tetragonal TaNbRu₂ (#123) was studied in MACE-MPA-0 (machine-learned potential), where its cell volume per atom equals 16.2 Å^3/atom.
Within DFT (PBEsol), NbRuGe2 (I-4m2) is found to have a cell volume per atom of 15.2 Å^3/atom.
In experiments on Sn (Fd-3m), the volume is 34.19 Å³/atom (diffraction). Within DFT (PBE), α-Sn is found to have a cell volume per atom of 36.5 Å^3/atom.
cubic WRe (#221) was studied in r2SCAN meta-GGA, where its cell volume per atom equals 15.4 Å^3/atom.
Within PET-OMat-S (machine-learned potential), rhombohedral InGaN₂ (#160) (+3.6% axial strain in the [0001] direction) is found to have a cell volume per atom of 14.2 Å^3/atom.
B2 IrAl (#221) (at p = 2 GPa) was studied in PET-MAD-S 1.6 (machine-learned potential), where its cell volume per atom equals 13.3 Å^3/atom.
rhombohedral MgCdSe₂ (#166) was studied in DFT (PBE), where its cell volume per atom equals 22.5 Å^3/atom.
Experimentally, ZnF2 (P42/mnm) at ambient pressure has a volume of 11.56 Å³/atom (diffraction). Within DFT (PBEsol), rutile ZnF2 (P42/mnm) (at 12 GPa) is found to have a cell volume per atom of 10.6 Å^3/atom.
Within DFT (PBE), Al2PAs (P-4m2) is found to have a cell volume per atom of 22.2 Å^3/atom.
zinc-blende AlP ((001)-plane biaxial strain: -0.5%) was studied in PBE+D3, where its cell volume per atom equals 20.4 Å^3/atom.
Within PET-OMat-S (machine-learned potential), tetragonal CaCuO₂ (#123) ((100)-plane biaxial strain: +1%) is found to have a cell volume per atom of 12.2 Å^3/atom.
Experimentally, unstrained ScAs (Fm-3m) has a volume of 20.39 Å³/atom (diffraction). rock-salt ScAs (#225) ((001)-plane biaxial strain: +2%) was studied in DFT (PBE), where its cell volume per atom equals 21.3 Å^3/atom.
tetragonal TaNbN (#129) was studied in DFT (PBEsol), where its cell volume per atom equals 12.9 Å^3/atom.
gamma-MoC (P-6m2) was studied in DFT (PBEsol), where its cell volume per atom equals 10.2 Å^3/atom.
Experiment gives ZnTe (P63mc) a volume of 27.59 Å³/atom (diffraction). hexagonal ZnTe (#186) was studied in DFT-LDA, where its cell volume per atom equals 27.3 Å^3/atom.
Within MEAM (force field), gamma-TiAl (#123) (-1% axial strain in the [110] direction) is found to have a cell volume per atom of 16.5 Å^3/atom.